Simulation summary

1. orthorhombic N in #20, P = 2 GPa: M06-SX theoretical E_g (direct) 10.15 eV, median energy of optical transitions 14.44 eV [observed: N2 (Pa-3): optical gap 8.5 eV (film, 6 K, VUV absorption)]
2. Hf2CN4 in P-3m1, +1% biaxial strain in the (0001) plane: hybrid DFT (HSE06) theoretical E_g (direct) 3.725 eV, hole effective mass (harmonic mean over directions) 1.120 mₑ, average in-plane normal stress (+ tensile, − compressive) 3.136 GPa
3. rhombohedral AlInTe3 in #160: r2SCAN+D3(BJ) theoretical E_g (direct) 1.528 eV
4. tetragonal Ta2CoIrSi2 in #115: hybrid DFT (HSE06) theoretical E_g (direct) 1.766 eV
5. tetragonal SnGe2SiSe8 in #81: hybrid DFT (HSE06) theoretical E_g (direct) 2.725 eV
6. SnHgSe2, ultrathin sheet: HSE06@PBE theoretical E_g (direct) 0.927 eV
7. orthorhombic Ba2ZrSnS6 in #31: M05-2X theoretical E_g (direct) 4.695 eV
8. orthorhombic Pb2SiS4 in #40: hybrid DFT (HSE06) theoretical E_g (direct) 2.548 eV
9. tetragonal CaSnO3 in #127: r2SCAN+D3(BJ) theoretical E_g (direct) 3.130 eV
10. NiMoF6 in R-3, -1.2% uniaxial strain along [0001]: M06-SX theoretical E_g (direct) 2.912 eV, maximum local spin moment 1.829 Bohr magnetons
11. SnInBiTe4, ultrathin sheet: GW (G0W0 from PBE) theoretical E_g (direct) 1.014 eV
12. rhombohedral Si7Ge2Sn5 in #160, P = 4 GPa: GW (G0W0 from r2SCAN) theoretical E_g (direct) 0.647 eV
13. InGaO3 II, +0.75% [1-100]/[0001] shear strain: SOGGA theoretical E_g (direct) 1.765 eV [observed: unstrained InGaO3 (β-Ga2O3 type, C2/m): band gap 3.3 eV (approximate)]
14. C2HgN2Se2 in P21/c, -1% uniaxial strain along [010]: HSEsol theoretical E_g (direct) 3.300 eV
15. orthorhombic MgLu2O4 in #64: hybrid DFT (HSE06) theoretical E_g (direct) 5.393 eV
16. orthorhombic Ta2MoO8 in #35: optB88-vdW theoretical E_g (direct) 1.439 eV